First-principles data

Compound & Space group & Case & Functional & Computed band gap [eV] & lab value \\
\hline
α-germanium telluride & R3m & - & B3LYP & 1.3 & optical gap 0.5 eV \\
rock-salt BaS & Fm-3m & - & GGA-PBEsol & 2.0 & band gap 4.0 eV \\
3C-SiC & F-43m & +1% biaxial strain in the (001) plane, other dimensions held & GW (G0W0@PBE) & 2.1 & unstrained SiC (3C, F-43m): band gap 2.36 eV (298 K) \\
Pb$_{2}$TeSe & P4/mmm & - & GGA-PBEsol & 0.0 & PbSe0.5Te0.5 (alloy, Fm-3m): band gap 0.3 eV (300 K, optical gap) \\
ScRh & R-3m & - & rSCAN & 0.0 & ScRh (CsCl type, Pm-3m): band gap 0 eV (a metal, no gap) \\
cubic K3Bi & Fm-3m & at 1.5 GPa & r²SCAN & 1.1 & - \\
CdHgS$_{2}$ & P$\bar{4}$m2 & - & HSE & 0.9 & - \\
CaC2-type barium peroxide & - & +4.5% shear strain between [110] and [001] & TASK & 3.8 & - \\